orthorhombic LiAuO (space group Fddd) (ε_[100] = -0.75%, uniaxial) was studied in MACE-MPA-0 (machine-learned potential), where its V/N equals 13.2 Å³/atom.
Within r²SCAN, orthorhombic hafnium germanate (space group Pmmm) (under 5 GPa pressure) is found to have a V/N of 10.8 Å³/atom. Measurements on HfGeO4 (I41/a) at ambient pressure find a volume of 10.34 Å³/atom (diffraction).
Ti$_4$AlN$_3$ MAX phase (ε_[11$\bar{2}$0] = -2.4%, uniaxial) was studied in GGA-PBE, where its V/N equals 11.2 Å³/atom. As measured, unstrained Ti4AlN3 (P63/mmc) has a volume of 11.33 Å³/atom (diffraction).
Within PET-OMAD-S (machine-learned potential), hexagonal columbium carbide (space group P6$_3$/mmc) is found to have a V/N of 11.2 Å³/atom. In the lab, NbC (Fm-3m) shows a volume of 11.16 Å³/atom (diffraction).